DFT results

antiferroelectric orthorhombic HfPbO3 / SCAN / calculated band gap: 3.0 eV [observed: band gap 3.4 eV (perovskite, optical measurement)]